Calculated properties

With MACE-MPA-0 (machine-learned potential), we obtain for Ag3Ni (P4/mmm) (-1.5% axial strain in the [110] direction) a cell volume per atom of 16.2 Å³ per atom.
Calculations on Pd5Pt3Si8 (Pm) with PBEsol yield a density of states within about 0.4 eV of the Fermi energy of 0.253 states/eV per atom.
With PBEsol, we obtain for AgOSSb (P3m1) an enthalpy of formation of -0.41 eV atom⁻¹.
With LDA, we obtain for CuGaO2 (Cmc21) (at 5 GPa) (remark: doubtful) a density of states within about 0.2 eV of the Fermi energy of 0.130 states/eV per atom.
Calculations on Sn3GeO8 (I-42m) (+2.4% biaxial strain in the (001) plane, other dimensions held) with PBEsol yield a calculated electronic band gap of 0.47 eV.
With MACE-MPA-0 (machine-learned potential), we obtain for ZrSiSe (P4/nmm) (on the lattice of ZrSiS) an arithmetic mean of the Voigt and Reuss shear moduli of 117.4 GPa, a VRH Young's modulus of 296.8 GPa, an elastic tensor component C11 of 352.7 GPa, an elastic tensor component C12 of 162.8 GPa, an elastic tensor component C13 of 133.7 GPa and an elastic tensor component C33 of 327.6 GPa.
With LDA, we obtain for MoSe4Ta (P-6m2) (remark: doubtful: it includes the strain energy of another functional's geometry) an enthalpy of formation of -0.76 eV atom⁻¹.
Calculations on Mo11Fe2Ni13 (R-3m) with PBE yield a cell volume per atom of 12.8 Å³ per atom.
Calculations on BaO6PbSn2 (P4/mmm) with PBE yield a compression modulus of 140 GPa.
Calculations on Cd2CoGa3Ho (P-4m2) ((001) in-plane biaxial strain of -1.5%) with PBE yield a unit cell dimension a of 4.298 Å, a c of 7.289 Å, a density of 8.113 g/cm^3, an average nearest-neighbor distance ⟨d_NN⟩ of 2.695 Å, a min. Cd–1NN distance of 2.603 Å and a maximum first-shell bond length around cadmium of 3.057 Å.
Experimentally, unstrained C (Fd-3m) has a volume of 5.67 Å³/atom (303 K, diffraction). Calculations on 4H diamond (carbon) (+1.6% axial strain in the [0001] direction) with SCC-DFTB (tight binding) yield a cell volume per atom of 5.7 Å³ per atom.
With PBE, we obtain for beta-dipotassium carbonate a calculated electronic band gap of 3.75 eV.